Simulation summary

- CsMnCl3 (space group Pm-3m): r²SCAN volume per atom 26 A^3/atom [observed: CsMnCl3 (R3m): volume 28.11 Å³/atom (diffraction)]
- Ta5Nb4 (space group Fmmm), -2.25% [010] uniaxial strain: r²SCAN volume per atom 18 A^3/atom
- C4Cl2F6Te (space group C2/c): HSE06+D3(BJ) volume per atom 17 A^3/atom
- Fe5Pt4Ni (space group P4/mmm), -0.75% uniaxial strain along [001]: PBEsol volume per atom 13 A^3/atom
- CuGaSnSe4 (space group I-4), -2% isotropic strain within the (001) plane: PBEsol volume per atom 24 A^3/atom
- Ba2EuSb2 (space group P-3m1): PBEsol volume per atom 40 A^3/atom
- Mg2HfTiN4 (space group P-1), P2/m ordering: PET-OMAD-S (machine-learned potential) volume per atom 10 A^3/atom
- RhC6N6H3 (space group P-31m), +1.2% isotropic strain within the (0001) plane: r²SCAN volume per atom 14 A^3/atom
- SnPb2TeO4Br2 (space group Amm2), -1.2% isotropic strain within the (100) plane: r²SCAN+SOC volume per atom 20 A^3/atom
- ZnHgSSe (space group P2/m): PBEsol volume per atom 20 A^3/atom
- Tl2YBiS4 (space group Cmmm), P2/m ordering, 62% unlike pairs: PBEsol volume per atom 24 A^3/atom
- V4Pt5Pd (space group P4/mmm): PET-MAD-S 1.6 (machine-learned potential) volume per atom 14 A^3/atom
- HfClI3 (space group P6_3mc): vdW-DF volume per atom 48 A^3/atom
- VSeTe (space group P-3m1): rev-vdW-DF2 volume per atom 22 A^3/atom
- Cd4ZnS3Te2 (space group Cm): r²SCAN volume per atom 28 A^3/atom
- spinel ZnGa2O4 (space group Fd-3m), +0.5% biaxial strain in the (001) plane: HSE06 volume per atom 10 A^3/atom
- tetragonal TlSe (space group I4/mcm): MACE-MPA-0 (machine-learned potential) volume per atom 31 A^3/atom [observed: volume 28.02 Å³/atom (diffraction)]
- MoFe2B4 (space group Immm): LDA volume per atom 8 A^3/atom [observed: volume 8.47 Å³/atom (diffraction)]
- Hf2GeSi2 (space group P4/mbm): PBEsol volume per atom 17 A^3/atom
- Na2SnBrI3 (space group I4mm), under 6 GPa: PBEsol volume per atom 33 A^3/atom
- EuMgBi2 (space group I4/mmm): PBEsol volume per atom 29 A^3/atom
- NaAgF2 (space group Pmma): vdW-DF3-opt2 volume per atom 14 A^3/atom
- C10H9N3 (space group P-1), under 1.5 GPa: r²SCAN+D3(BJ) volume per atom 9 A^3/atom [observed: C10H9N3 (P-1) at ambient pressure: volume 10.40 Å³/atom (200 K, diffraction)]
- TiNb3S4Se4 (space group P3m1): HSE06+D3(BJ) volume per atom 20 A^3/atom
- Fe5Sn2Ge (space group I4/mmm): PBEsol volume per atom 13 A^3/atom
- SrMgPd2Zn (space group I-4m2): r²SCAN+SOC volume per atom 21 A^3/atom
- RuNiCu (space group Imm2), under 7.5 GPa: LDA volume per atom 11 A^3/atom
- W2B (space group I4/mcm), at 9 GPa: PET-OMat-S (machine-learned potential) volume per atom 12 A^3/atom [observed: W2B (I4/mcm) at ambient pressure: volume 12.26 Å³/atom (diffraction)]
- In3TiSn2N2 (space group P3m1): PET-OMat-S (machine-learned potential) volume per atom 20 A^3/atom
- Cd3S2Te (space group Cm), +1.5% biaxial strain in the (001) plane: PET-OMat-S (machine-learned potential) volume per atom 30 A^3/atom
- Sr2ZrSnO6 (space group Fm-3m): r²SCAN+rVV10 volume per atom 14 A^3/atom
- Ir2Cu3Al3 (space group P3m1), +1.5% isotropic strain within the (0001) plane: LDA volume per atom 14 A^3/atom